DFT results

compound; symmetry; observed; method; atomic volume [Å^3/atom]
YHf3N4; #65; -; r²SCAN; 12.2
ThGeO4; #88; ThGeO4 (I41/amd): volume 14.24 Å³/atom (diffraction); HSE; 12.7